First-principles data

Formula	Space group	System	Theory	Result	experimental value
Ca2PbS3	P-3m1, trigonal	-	r2SCAN+rVV10	heavier-carrier mean m* 0.56 m_e	-
La7Te8	Cmcm, orthorhombic	-	r2SCAN+rVV10	bulk modulus K 50 GPa	-
Ho3Ni2TaO9	P2_1/c, monoclinic	-	r2SCAN+U	bulk modulus K 181 GPa	-
KAg	Pm-3m	-	r2SCAN	net magnetic moment μ 0.00 μB/atom	-
PtSe	P4_2/mbc, tetragonal	-	HSE06	theoretical energy gap 1.31 eV	-
CaHfH4	I41/amd	-	r2SCAN	imaginary part of the interband dielectric function averaged over 800–2500 nm 10.6; volume-normalized absorption cross-section of a small spherical particle in water, averaged over λ = 700–1350 nm 15.8 μm² per μm³; volume-normalized absorption cross-section of a small spherical particle in water, averaged over λ = 400–700 nm 21.5 μm² per μm³	-
TaV2O4F2	P42/mnm	(101) surface	r2SCAN	E_vac − EF 3.75 eV	-
Zr3Al	Pm-3n	-	PBEsol	V/N 20.6 Å3/atom	Zr3Al (Pm-3m): volume = 21.18 Å³/atom (diffraction)
α-tungsten silicide	-	spin-orbit: if heavy	the Boltzmann equation for a metal (r2SCAN, scaled by Ziman's formula, with PBEsol's spin-orbit correction)	ρph(77 K) from Ziman's formula (r2SCAN, with any SOC correction) 1.03 μΩ·cm	-
HfZr2C2	R-3m, rhombohedral	-	r2SCAN	V/N 15.4 Å3/atom	-
Li5B4	P-3m1, trigonal	spin-orbit: if heavy	r2SCAN	electrical resistivity of a square nanowire 8 nm wide at 300 K (r2SCAN, with any SOC correction) 20.6 μΩ·cm	-
Ga7GeAs3S4	Pm, monoclinic	-	r2SCAN+rVV10	net magnetic moment μ 0.00 μB/atom	-